{"compound": "HgTeSe2", "space_group": "C2/m, no. 12", "system": "2D sheet, 1-layer", "method": "r2SCAN+D3(BJ)", "calculated smallest direct gap [eV]": 1.942}
{"compound": "Sr2Sn", "system": "(001) slab, thickness ~10 Å, Ba replacing the outermost Sr atoms", "method": "DFT-HSE06", "calculated smallest direct gap [eV]": 0.481}
{"compound": "Pb4SnTe5", "space_group": "I4/mmm", "system": "(100) surface, 4.5 Å film", "method": "DFT-HSE06", "calculated smallest direct gap [eV]": 1.476, "lab value": "Pb0.8Sn0.2Te (alloy, Fm-3m): band gap 0.21 eV (300 K, p-type, near-surface region, from extrapolation of capacitance curve, electrolyte capacitance-voltage)"}
{"compound": "BaSn2O3", "space_group": "C2/c", "method": "r2SCAN+D3(BJ)", "calculated smallest direct gap [eV]": 1.849}
{"compound": "KCuSe", "space_group": "P63/mmc, no. 194", "method": "DFT-HSE06", "calculated smallest direct gap [eV]": 1.301}
{"compound": "Na2Li2SrP2 (11-20)", "space_group": "R-3m, no. 166", "system": "6.6 Å thin film", "method": "DFT-HSE06", "calculated smallest direct gap [eV]": 1.261}
{"compound": "CaRhBi (100)", "space_group": "Pnma, no. 62", "system": "3.6 Å thin film", "method": "DFT-HSE06", "calculated smallest direct gap [eV]": 0.648}
{"compound": "SbSe2", "space_group": "C2/m", "method": "HSE06+D3", "calculated smallest direct gap [eV]": 1.426}
{"compound": "SiGe (0001)", "space_group": "P-6m2, no. 187", "system": "H-capped slab of thickness 12.9 Å", "method": "DFT-PBEsol", "calculated smallest direct gap [eV]": 0.694}
{"compound": "K2SCl4Br2", "space_group": "I4/m, no. 87", "method": "HSEsol", "calculated smallest direct gap [eV]": 2.906}
{"compound": "Cd2ZnSe3", "system": "(110) film, about 8 Å thick ({21-30} on the underlying hexagonal axes)", "method": "HSE12", "calculated smallest direct gap [eV]": 2.970}
{"compound": "LiSrAs", "space_group": "Pnma, no. 62", "method": "BEEF-vdW", "calculated smallest direct gap [eV]": 1.185}
{"compound": "Cu2ZnI4 (101)", "space_group": "I-42m, no. 121", "system": "15.9 Å thin film", "method": "DFT-r2SCAN", "calculated smallest direct gap [eV]": 2.383, "lab value": "Cu2ZnI4 (I-42m): band gap 3.1 eV (film, optical absorption)"}
{"compound": "ZnGeO3", "space_group": "Pnma", "method": "DFT-HSE06", "calculated smallest direct gap [eV]": 4.003}
{"compound": "InRhBr6", "space_group": "C2, no. 5", "method": "sX-LDA", "calculated smallest direct gap [eV]": 3.081}
{"compound": "Cd2HgTe3", "space_group": "Imm2, no. 44", "method": "HSE12", "calculated smallest direct gap [eV]": 1.209}
{"compound": "Pb2CdI6", "space_group": "P-31m, no. 162", "method": "HSE06+D3", "calculated smallest direct gap [eV]": 3.305}
{"compound": "Fr2TaOCl5 (100)", "space_group": "I4mm, no. 107", "system": "7.1 Å thin film", "method": "DFT-PBEsol", "calculated smallest direct gap [eV]": 2.891}
{"compound": "InAl3P2As2", "space_group": "Cm, no. 8", "method": "DFT-HSE06", "calculated smallest direct gap [eV]": 2.480}
{"compound": "Li3Tl2Br5 (010)", "space_group": "C2/m, no. 12", "system": "6.3 Å thin film", "method": "HISS", "calculated smallest direct gap [eV]": 4.486}
{"compound": "CdHg2SeTe2 (010)", "space_group": "Cmc21, no. 36", "system": "3.9 Å thin film", "method": "DFT-PBEsol", "calculated smallest direct gap [eV]": 1.169}
{"compound": "MgZn2WN4", "space_group": "I-42m", "method": "DFT-HSE06", "calculated smallest direct gap [eV]": 3.643}
{"compound": "In2Ga2S3Se", "space_group": "Cm", "system": "sheet, 2 layers", "method": "HSE06@PBE", "calculated smallest direct gap [eV]": 2.321}
{"compound": "BaAg2GeS4 (001)", "space_group": "I222, no. 23", "system": "8.0 Å thin film", "method": "DFT-HSE06", "calculated smallest direct gap [eV]": 2.810}
{"compound": "PbZnSeTe", "space_group": "P3m1, no. 156", "method": "HSEsol", "calculated smallest direct gap [eV]": 0.733, "hole mass (harmonic mean over directions) [m_e]": 0.445}
{"compound": "SrTeF6 (100)", "space_group": "C2/m, no. 12", "system": "13.4 Å thin film", "method": "DFT-HSE06", "calculated smallest direct gap [eV]": 5.726}
{"compound": "InAl4PAs4 (010)", "space_group": "Cm, no. 8", "system": "6.1 Å thin film", "method": "DFT-PBEsol", "calculated smallest direct gap [eV]": 0.624}
{"compound": "TiSiO4", "space_group": "P-421m", "system": "(100) surface, 4.4 Å film", "method": "GW (G₀W₀@r2SCAN)", "calculated smallest direct gap [eV]": 6.706}
{"compound": "CsAu2P (010)", "space_group": "Cmcm, no. 63", "system": "21.6 Å thin film", "method": "HSE12s", "calculated smallest direct gap [eV]": 1.591}
{"compound": "Sc2InN3 (010)", "space_group": "Pmmn, no. 59", "system": "9.1 Å thin film", "method": "DFT-HSE06", "calculated smallest direct gap [eV]": 2.518}
{"compound": "Al2CS (110)", "space_group": "I-42d, no. 122", "system": "5.3 Å thin film", "method": "DFT-PBEsol", "calculated smallest direct gap [eV]": 0.877}
{"compound": "RaPo (001)", "space_group": "Fm-3m, no. 225", "system": "14.6 Å thin film", "method": "HSE12", "calculated smallest direct gap [eV]": 2.484}